When NaMgCuF6(11-20) in No. 149 (5.1 Å film) is calculated with HSE06 hybrid DFT (remark: doubtful: the run may have ended in a false, metastable or unconverged electronic or spin state), the E_vac − E_VBM is 9.56 eV.
When AlNbO4(001) in No. 13 (12.2 Å film) is calculated with TASK, the E_vac − E_VBM is 6.85 eV.
We ran r2SCAN meta-GGA on Fr4RbBr5(010) in No. 71 (10.9 Å film) and found that its E_vac − E_VBM is 5.83 eV.
When SrCaCu2P2(11-20) in No. 164 (8.0 Å film) is calculated with HISS (remark: doubtful: this k-mesh is coarse for a metal), the E_vac − E_VBM is 3.86 eV.
We ran MS0 on Ca2AgAuAs2(11-20) in No. 187 (6.6 Å film) and found that its E_vac − E_VBM is 4.40 eV.
When the (001) surface of Cs3AuGe4 in Pmmn (12.2 Å film) is calculated with HSE06 hybrid DFT, the E_vac − E_VBM is 3.04 eV.
We ran GGA-PBEsol on the (100) surface of In2Ga2AlAs5 in I-4m2 (6.2 Å film) and found that its E_vac − E_VBM is 4.92 eV.
When KAs(001) in No. 19 (5.8 Å film) is calculated with HISS, the E_vac − E_VBM is 2.39 eV.
When Ag2AsSe3(100) in No. 44 (9.1 Å film) is calculated with r2SCAN meta-GGA, the E_vac − E_VBM is 5.51 eV.
We ran r2SCAN meta-GGA on the (010) surface of Ga2AlP2Sb in Imm2 (12.0 Å film) and found that its E_vac − E_VBM is 4.85 eV.
When RuO3(11-20) in No. 182 (7.1 Å film) is calculated with HSE12, the E_vac − E_VBM is 7.38 eV.
When CsPbBr3(100) in No. 63 (4.5 Å film) is calculated with HISS+SOC, the E_vac − E_VBM is 6.59 eV. Experiment gives CsPbBr3 (orthorhombic perovskite, Pnma) an ionisation energy of 5.61 eV (film, UPS).
We ran PBEsol+D3(BJ) on RbBaBr3(100) in No. 59 (9.8 Å film) and found that its E_vac − E_VBM is 5.44 eV.
When CaLa2ZrO6(11-20) in No. 148 (11.9 Å film) is calculated with r2SCAN meta-GGA, the E_vac − E_VBM is 5.53 eV.
We ran GGA-PBEsol on an As-on-S substitution (site 2 of 2) in a sheet of ZrS2I2 (1 in 12) and found that its E_vac − E_VBM is 5.37 eV.
We ran r2SCAN+D3(BJ) on a sheet of Ga4Se3S in Cm (2 layers) (remark: doubtful) and found that its E_vac − E_VBM is 5.88 eV.
When CsYbI3(100) in No. 62 (8.6 Å film) is calculated with BEEF-vdW (remark: 4f levels left out), the E_vac − E_VBM is 6.33 eV.
We ran HSE06 hybrid DFT on Ga3B2P3Sb2(11-20) in No. 160 (7.5 Å film) and found that its E_vac − E_VBM is 5.26 eV.
When Cs2PtHgBr6(100) in No. 139 (11.7 Å film) is calculated with HSE06 hybrid DFT, the E_vac − E_VBM is 6.46 eV.
We ran DFT-LDA on a two-dimensional structure of HfZrS2Se2 in No. 11 (1 layer) and found that its E_vac − E_VBM is 6.03 eV.
We ran HSE06 hybrid DFT on the (100) surface of SnPtO4 in Cmmm (13.1 Å film) and found that its E_vac − E_VBM is 8.06 eV.
When YH2Cl(11-20) in No. 191 (3.8 Å film) is calculated with HSE06 hybrid DFT, the E_vac − E_VBM is 6.85 eV.
We ran optB88-vdW on a (101) slab of Ca3W2N6 (about 8 Å thick (on the ordered crystal's own axes)) and found that its E_vac − E_VBM is 4.59 eV.
We ran rVV10 on a two-dimensional structure of ZrSnS4 in No. 11 (2 layers) and found that its E_vac − E_VBM is 6.77 eV.